DFT results

Task: estimate the DFT-PBE result for MnTiBa2Sb4 (I-4m2) (under +0.75% shear between [110] and [001]) (remark: doubtful).
Answer: near-Fermi-level density of states (DOS, window half-width ≈ 0.2 eV) 0.523 states/eV per atom, degree of spin polarisation around E_F -79.73 %, highest spin magnetic moment among all atomic sites 3.619 Bohr magnetons, E(ε) − E(0) 0.133 meV/atom and stress in shear 0.186 GPa

Q: What does DFT (LDA) give for MoSSe (P63mc)?
A: The wavenumber of the lowest-lying optical phonon at the Brillouin zone centre (negative if imaginary) is 32.53 cm⁻¹.

Task: estimate the SevenNet-0 (machine-learned potential) result for BiPt4Li2AsO8 (P4mm).
Answer: enthalpy of formation -0.98 eV atom⁻¹

Task: estimate the DFT-r2SCAN result for AlNi2As (Pmn21).
Answer: enthalpy of formation -0.41 eV atom⁻¹

Q: What does TPSS give for TlScS2 (P63/mmc) (+1.2% biaxial strain parallel to (10-10)) (remark: doubtful)?
A: The CBM effective mass is 1.67 mₑ.

Q: What does DFT-r2SCAN give for Hf3TiN4 (Pmm2) (-0.75% uniaxial strain along [001])?
A: The E(ε) − E(0) is 1.017 meV/atom and the applied uniaxial stress (σ > 0 for tension) is -3.762 GPa.

Q: What does DFT-PBE give for Pb2Ag5O6 (P-31m)?
A: The V/N is 15.9 Å³/atom.
When it is measured, the volume is 15.03 Å³/atom (diffraction).

Q: What does vdW-DF give for BaNiF4 (barium nickel fluoride) (Cmc21) (uniaxially strained by +1.5% along [100], zero transverse strain)?
A: The net magnetization is 0.33 Bohr magnetons per atom.

Task: estimate the rev-vdW-DF2 result for InAlN2 (R-3m).
Answer: wavenumber of the lowest-lying optical phonon at the Brillouin zone centre (negative if imaginary) 175.3 cm⁻¹

Q: What does DFT-PBE give for MoFe2B4 (Immm) (+0.75% biaxial strain in the (100) plane)?
A: The V/N is 8.4 Å³/atom.
Experimentally, unstrained MoFe2B4 (Immm) has a volume of 8.47 Å³/atom (diffraction).

Task: estimate the DFT-PBEsol result for gamma-yttrium disilicate (P21/c) (-0.75% biaxial strain parallel to (001)).
Answer: longest center-to-vertex distance in the O coordination polyhedron 1.644 Å and perpendicular strain ε_⊥ along the (001) normal 0.784 %

Task: estimate the LAK result for ZnRuAs2 (R3m).
Answer: near-Fermi-level density of states (DOS, window half-width ≈ 0.2 eV) 0.656 states/eV per atom and mean Fermi velocity ⟨v_F⟩ 3.964 10⁵ m/s

Q: What does rev-vdW-DF2 give for SnGe3Se4 (Pm) ([010] axis strained uniaxially by -1.2%)?
A: The V/N is 24.5 Å³/atom.

Q: What does EAM (force field) give for CoNi4Pd5 (P-6m2)?
A: The V/N is 13.3 Å³/atom.

Q: What does DFT-PBE give for GaNiCoTi (P4mm)?
A: The ρ_calc is 7.580 g/cm³, the nearest-neighbor distance averaged over all atoms is 2.541 Å, the lattice constant a is 3.030 Å, the c-axis length is 5.612 Å and the average Ga-site bond length (14 nearest neighbors) is 2.735 Å.

Task: estimate the DFT-r2SCAN result for Ti2WNbO8 (Immm).
Answer: longest center-to-vertex distance in the Ti coordination polyhedron 1.990 Å

Q: What does DFT (LDA) give for 1T-titanium diselenide?
A: The bulk modulus B is 51 GPa.

Q: What does TPSS give for delta-WN (P-6m2) (+1.8% shear strain between [11-20] and [0001])?
A: The near-Fermi-level density of states (DOS, window half-width ≈ 0.2 eV) is 0.500 states/eV per atom and the mean Fermi velocity ⟨v_F⟩ is 7.182 10⁵ m/s.

Task: estimate the DFT-PBEsol result for SnZr2Hf2S10 (P-3m1).
Answer: direction-averaged hole mass m_h (harmonic mean) 0.670 mₑ

Q: What does DFT-PBE give for TiNb2TaSi4 (Pmm2) (+1% uniaxial strain along [100])?
A: The calculated energy gap is 0.00 eV.

Task: estimate the DFT-r2SCAN result for BiAg2Au (P-6m2).
Answer: near-Fermi-level density of states (DOS, window half-width ≈ 0.2 eV) 0.321 states/eV per atom

Task: estimate the DFT-HSE06 result for SnPbLa2O6 (R-3) (+2% biaxial strain parallel to (0001)).
Answer: calculated direct gap E_g,dir 3.836 eV

Q: What does optB88-vdW give for C (carbon) (Fmmm) ([100] axis strained uniaxially by +2%) (remark: without LO-TO splitting)?
A: The maximum zone-center phonon frequency (no LO-TO splitting) is 1531 cm⁻¹.
As measured, C (Fmmm) has a highest zone-centre phonon of 1584 cm⁻¹ (nanostructure, Raman).

Task: estimate the DFT-PBEsol result for LaH2F (P6/mmm) (remark: doubtful).
Answer: direction-averaged hole mass m_h (harmonic mean) 0.343 mₑ